| formula | symmetry | system | functional | average volume per atom [Å^3/atom] | experiment |
|---|---|---|---|---|---|
| AgAuCu2 | P2/m | - | HSE | 15.1 | - |
| Co2NbSi2Ta | P-4m2 | - | PET-OMat-S (machine-learned potential) | 14.9 | - |
| CaPb2S5Sn2 | Imm2 | - | PET-MAD-S 1.6 (machine-learned potential) | 25.4 | - |
| Mg3O5Zn2 | Immm | pressurized to 6 GPa | r²SCAN | 9.2 | - |
| AgAsCl6Rb2 | Fm-3m | - | vdW-DF-cx | 27.0 | - |
| AtCu | F-43m | - | PBEsol+SOC | 29.6 | - |
| YAuAgMg | F-43m | - | WC | 20.2 | - |
| Al4P3As | R3m | at 4 GPa | GFN1-xTB (tight binding) | 20.4 | - |
| CaP2Ru2 | Fmmm | - | r²SCAN | 16.1 | - |
| AsMoSb | Cmc2_1 | - | HISS | 18.8 | - |
| L12 CrNi3 | - | -2% axial strain in the [001] direction | MS-PBEl | 10.9 | - |
| tricalcium tungstate (Ca3WO6) | P2_1/c | - | r²SCAN | 12.8 | volume 12.91 Å³/atom (diffraction) |
| SrCeHg2 | P4/mmm | - | GGA-PBEsol | 28.0 | - |
| FrRbKNaOBr2 | Imm2 | - | DFT-LDA | 29.6 | - |
| PtS3Si | C2/m | - | r²SCAN+rVV10 | 20.9 | - |
| Au2InPd3 | P-6m2 | - | GGA-PBEsol | 16.6 | - |
| magnesium orthosilicate (Mg2SiO4) | P-3m1 | +2% isotropic strain within the (0001) plane | r²SCAN | 10.8 | unstrained Mg2SiO4 (Pnma): volume 10.34 Å³/atom (diffraction) |
| AuSiSr2 | Amm2 | - | GGA-PBEsol | 28.3 | - |
| CaMg5P4 | P-3m1 | - | SevenNet-l3i5+D3(BJ) (machine-learned potential) | 19.8 | - |
| CdZnSe2 | R3m | +1% biaxial strain in the (0001) plane | vdW-DF2 | 28.6 | - |
| AlGa6LaN8 | P-42m | - | r²SCAN | 12.3 | - |
| Ge3Ta2 | I4/mmm | - | DFT-LDA | 15.8 | - |
| AgBaGa3 | I4mm | - | OFR2 | 22.3 | - |
| α-hafnium nitride bromide | - | - | r²SCAN+D3(BJ) | 20.9 | volume 21.12 Å³/atom (diffraction) |